Calculated properties

formula, space group, system, theory, result, observed
B9C3N8, P-4m2, dilute Cu solute, DFT (r2SCAN), solution energy of Cu 2.96 eV; copper solution energy E_sol at saturation 2.96 eV; change in crystal volume on incorporating a single copper impurity 7.0 Å3; solution enthalpy difference (at saturation minus from the element) 0.00 eV, -
RaHf2N3, P-3m1, NSP calculation, DFT (r2SCAN), E_f -1.49 eV/atom, -
La3RhO7, Cmcm, -, DFT (r2SCAN), oxygen evolution overpotential η 0.48 V; reaction Gibbs energy ΔG of the OH-to-O step 1.64 eV; OH adsorption free energy -0.04 eV; absolute deviation of ΔG_O − ΔG_OH from 1.6 eV 0.04 eV, -
Bi2Ge3Te6, R3m, -, optB86b-vdW, E_f -0.12 eV/atom, Bi2Ge3Te6 (R-3m): formation enthalpy -234 kJ/mol
Ca2NiIrO6, P2_1/c, -, r2SCAN+U, bulk modulus B0 156 GPa, -
ordered Zr0.5Ti0.5Se2, P2/m, -, vdW-DF3-opt2, E_f -1.24 eV/atom, -
LiCu3N, Pm-3m, -, DFT (r2SCAN), ρ 6.12 g/cc; energy above the convex hull of competing phases 289 meV/atom; cohesive energy per atom 3.48 eV/atom; D(EF) 0.28 per eV per atom, -
NaLiSn2N2, Cm, -, r2SCAN+rVV10, ρ 4.99 g/cc; energy above the convex hull of competing phases 35 meV/atom; cohesive energy per atom 3.46 eV/atom, -
Th2Ir2Pt4Ga, C2/m, no spin, DFT (r2SCAN), ρ 16.88 g/cc; cohesive energy per atom 6.72 eV/atom; D(EF) 0.348 per eV per atom, -
Fe8Ga, P-3m1, -, DFT (r2SCAN), ρ 8.04 g/cc; energy above the convex hull of competing phases 2 meV/atom; cohesive energy per atom 4.52 eV/atom; D(EF) 0.43 per eV per atom, -
CsRb2Cu3(AsO4)2, R-3m, (0001) surface, DFT (r2SCAN), surface energy per unit area 0.34 J m⁻², -
Sc3TaFe8, P-4m2, (201) slab, DFT (r2SCAN), surface energy per unit area 2.37 J m⁻², -
HgTe, F-43m, -, DFT-LDA, E_f -0.13 eV/atom, formation enthalpy -7.6 kcal/mol (298 K)
sodium niobium oxide (NaNbO3), P-1, -, DFT (r2SCAN), bulk modulus B0 53 GPa, NaNbO3 (Pbcm): bulk modulus 157.5 GPa (298 K)
SrBPO5, P3121, -, DFT (r2SCAN), bulk modulus B0 98 GPa, -
Mg3V2O8, P4332, "ion: Cu, by: interstitial, directions: 1", "r2SCAN+U (on a learned potential's structures, which DFT didn't relax again where its forces were small, with any size correction from that potential's own relaxations)", "Em (Cu_i, lowest-barrier path) 2.45 eV", -
AgBi2O2(PO4), P21, -, G0W0 with spin-orbit coupling, calculated electronic band gap 3.89 eV, -
Y8Ir3Pd21, Fm-3m, -, DFT (r2SCAN), bulk modulus B0 144 GPa, -
Pb21CoV7O32(PO4)6, R3, -, r2SCAN+rVV10, E_f -2.02 eV/atom, -
ZrZnAl2, P4/mmm, (212) slab, DFT (r2SCAN), surface energy per unit area 1.82 J m⁻², -
melilite-type Ca2ZnSi2O7, -, -, DFT (r2SCAN), bulk modulus B0 100 GPa, -
HfTi2C2, P-3m1, -, DFT (r2SCAN), atomic volume 13.1 Å^3/atom, -
double perovskite Ba2ScTaO6, Fm-3m, -, DFT (r2SCAN), calculated minimum direct band gap 3.63 eV, "band gap 4.66 eV (powder, diffuse reflectance)"
TiV2ZnC2, R-3m, interstitial He, DFT (r2SCAN), excess volume of the cell with one added He atom over the pristine cell 5.9 Å3; change in total magnetic moment of the cell on adding one He atom 0.53 μ_B, -